Calculated properties

Crystal	Space group	System	Functional	Remark	Result	lab value
cubic Ba2RuInO6	Fm-3m	-	HSE06	not the ground state	lowest optical-branch frequency at the BZ center (negative for an imaginary mode) 71.69 cm^-1	-
KAlSiO4	I-4	-	PBEsol	-	directional harmonic mean hole mass ⟨1/m_h*⟩⁻¹ 2.500 m0; shear modulus (VRH average) 17.88 GPa; Young's modulus (Voigt–Reuss–Hill average) 48.41 GPa; C11 117.8 GPa; C12 10.67 GPa	-
orthorhombic K2VCl3F	Immm	-	PET-OMat-S (machine-learned potential)	not the ground state; without LO-TO splitting	highest phonon wavenumber at q = 0 (without LO–TO splitting) 409 cm^-1	-
Pd7Cd	Fm-3m	+1.2% uniaxial strain along [110]	r2SCAN	without LO-TO splitting	highest phonon wavenumber at q = 0 (without LO–TO splitting) 218 cm^-1	-
orthorhombic TiMo3B4	Pmm2	-	r2SCAN+SOC	-	near-Fermi-level density of states (DOS, window half-width ≈ 0.2 eV) 0.361 states/eV per atom	-
orthorhombic nickel trialuminide (NiAl3)	Pmmm	-	rev-vdW-DF2	doubtful	average v_F 7.280 10⁵ m/s	-
triclinic ZnIn2S2Te2	P1	-	r2SCAN	-	mass per unit volume 4.992 g/cm^3; average nearest-neighbour interatomic distance 2.484 angstrom; a-axis lattice constant 5.716 angstrom; lattice parameter b 5.979 angstrom; c-axis length 7.169 angstrom; mean interatomic distance between tellurium and its 3 nearest neighbouring atoms 2.751 angstrom	-
rhombohedral Sr2AuP	R-3m	-	PBEsol	-	E_f -0.8 eV atom⁻¹	-
O1-nickel dioxide	-	uniaxially strained by -0.75% along [1-100]	r2SCAN+D3(BJ)	-	average volume per atom 10 Å3/atom	-
monoclinic BaCoIrCu	Cm	-	r2SCAN	-	near-Fermi-level density of states (DOS, window half-width ≈ 0.4 eV) 0.580 states/eV per atom; spin polarization near the Fermi level -13.58 %; highest Gamma-point phonon wavenumber of the calculated cell 275.0 cm^-1; largest on-site spin moment 1.830 μ_B; alloy formation enthalpy from the R3m parent compounds BaIr2Cu and BaCo2Cu -67.29 meV per atom	-
cubic Mg3HgTe4	P-43m	+3% [001] uniaxial strain, lateral dimensions fixed	LDA	-	computed smallest direct gap 0.929 eV	-
rhombohedral CsCO3	R-3c	-	r2SCAN	-	average volume per atom 24 Å3/atom	-
Ga4CO4	I-4	-	r2SCAN+D3(BJ)	-	relative permittivity ε_r (electronic contribution, averaged over directions) 4.088; mean long-wavelength refractive index 2.022; birefringence (n_e − n_o) 0.043	-
Na2TlTaSe4	I-42m	-	DD-r2SCANH	-	computed smallest direct gap 3.028 eV	-
cubic Mn3Rh	Pm-3m	+2.25% biaxial strain parallel to (001)	GW (G0W0@PBE)	-	near-Fermi-level density of states (DOS, window half-width ≈ 0.2 eV) 1.371 states/eV per atom; spin polarization near the Fermi level 13.41 %	-
hexagonal TiClI3	P6_3mc	at a pressure of 6 GPa	LDA	-	average volume per atom 29 Å3/atom	-
orthorhombic Co2MnNiB2	Fmm2	+0.75% shear, axes [001] and [100]	r2SCAN	-	near-Fermi-level density of states (DOS, window half-width ≈ 0.2 eV) 0.293 states/eV per atom; spin polarization near the Fermi level -26.14 %; largest on-site spin moment 3.179 μ_B; strain energy 0.218 meV per atom; shearing stress 1.028 GPa	-
TaNbO2I4	Cm	-	HSE06+D3	doubtful: the cell and its end members may not have kept one structure	alloy formation enthalpy from the C2/m parent compounds TaOI2 and NbOI2 -3.507 meV per atom	-
monoclinic CuInW2O8	C2/c	-	r2SCAN+D3(BJ)-ATM	-	average volume per atom 11 Å3/atom	volume 11.68 Å³/atom (diffraction)
tetragonal Zr2MoMg	P4/mmm	-	SevenNet-l3i5 (machine-learned potential)	doubtful: it relaxed to a cell whose proportions differ from the given one's by over 8%; without LO-TO splitting	highest phonon wavenumber at q = 0 (without LO–TO splitting) 216 cm^-1	-
trigonal Ti3SO5	P31m	-	rVV10	doubtful	directional harmonic mean hole mass ⟨1/m_h*⟩⁻¹ 2.590 m0	-
La2YGe	P4/mmm	-	PBEsol	-	average volume per atom 26 Å3/atom	-
monoclinic SrHfV2O8	C2/m	uniaxially strained by +1.5% along [001]	r2SCAN0	-	computed E_gap 5.6 eV	-
monoclinic Mg3ZnSe2Te2	C2	-	PBEsol	-	highest Gamma-point phonon wavenumber of the calculated cell 291.4 cm^-1; alloy formation enthalpy from the I-42d parent compounds Zn2SeTe and Mg2SeTe 9.906 meV per atom; directional harmonic mean hole mass ⟨1/m_h*⟩⁻¹ 0.430 m0	-